PbB₂Se₄ (space group I422); DD-RSH-CAM with spin-orbit coupling; calculated VBM–CBM gap 1.84 eV
La₂Ir₂Sn (space group P4/mbm); r2SCAN+rVV10; calculated VBM–CBM gap 0.00 eV
ZnPt₃O₆ (space group Cmmm); HSE06; calculated VBM–CBM gap 1.22 eV
Mg₇MnSc₁₆O₃₂ (space group P4̄3m); r2SCAN0; calculated VBM–CBM gap 6.05 eV
Li₃CuO₃ (space group P4₂/mnm); HSE06; calculated VBM–CBM gap 2.93 eV; vs measured: Li3CuO3 (phase not stated): band gap 0.88 eV (298 K, n-type)
Tl₂P₂S₆ (space group Immm); HSE06; calculated VBM–CBM gap 2.74 eV
orthorhombic zinc germanium nitride; HSE06; calculated VBM–CBM gap 3.28 eV; vs measured: band gap 3.3 eV (orthorhombic)
Hf₂₇C₁₈N₉H (space group P3m1), no spin; r2SCAN; calculated VBM–CBM gap 0.00 eV
mercury indium sulfide thiospinel; HSE06; calculated VBM–CBM gap 1.50 eV; vs measured: band gap 1.64 eV (300 K, optical transmission)
BiInS (space group C2/m); HSE06; calculated VBM–CBM gap 0.96 eV
TlAgCd2Se4 (space group I-42m); QSGW; calculated VBM–CBM gap 1.00 eV
ordered In₀.₅Al₀.₅P (space group P4̄m2); evGW0; calculated VBM–CBM gap 2.53 eV; vs measured: In0.5Al0.5P (zincblende random alloy, F-43m): smallest direct gap 2.6 eV (film, low-temperature optical absorption)
PbIn₂O₅ (space group Cmcm); HSE06; calculated VBM–CBM gap 1.69 eV
aluminum chloride (space group C2/m); r2SCAN+rVV10; calculated VBM–CBM gap 5.77 eV
LiHgAsO₄ (space group Pnma); TASK; calculated VBM–CBM gap 2.23 eV
HfTi₂O₆ (space group P4₂/mnm); G0W0 with spin-orbit coupling; calculated VBM–CBM gap 3.85 eV
ZnFeRhO₄ (space group Imma); HSE06; calculated VBM–CBM gap 2.31 eV
SOF2 (space group P21/c); DD-r2SCANH; calculated VBM–CBM gap 10.10 eV
Pd2PtCu (space group Cmmm); r2SCAN; calculated VBM–CBM gap 0.00 eV
Sb2SiTe4 (space group R-3m); HSE06; calculated VBM–CBM gap 0.57 eV
ordered Mg₀.₇₅Zn₀.₂₅Se (space group P4̄3m); HSE06; calculated VBM–CBM gap 3.22 eV
InSi₂Sb (space group I4̄2d); r2SCAN+rVV10; calculated VBM–CBM gap 0.57 eV
ordered ZnSiAs₁.₅P₀.₅ (space group C2); HSE06; calculated VBM–CBM gap 1.77 eV
tetradymite Bi₂Te₂S; HSE06; calculated VBM–CBM gap 0.63 eV; vs measured: band gap 0.22 eV (polycrystal, from the Seebeck coefficient against temperature)
CuZn2InSe4 (space group I-42m); HSE06+D3; calculated VBM–CBM gap 1.59 eV
MgInGaO₄ (space group R3m); DD-r2SCANH with spin-orbit coupling; calculated VBM–CBM gap 5.03 eV
calcium peroxide (space group C2/c); HSE06; calculated VBM–CBM gap 5.30 eV
CdZn₂Se₃ (space group Cc); r2SCAN; calculated VBM–CBM gap 1.50 eV
Tl₃LaO₆ (space group P2₁/m); HSE06; calculated VBM–CBM gap 1.25 eV
Cs₂HfO₃ (space group Cmcm); HSE06; calculated VBM–CBM gap 5.53 eV
PbZn16Si7O40 (space group Cm); r2SCAN; calculated VBM–CBM gap 1.74 eV
Hf4NbN5 (space group P63/mmc); r2SCAN; calculated VBM–CBM gap 0.00 eV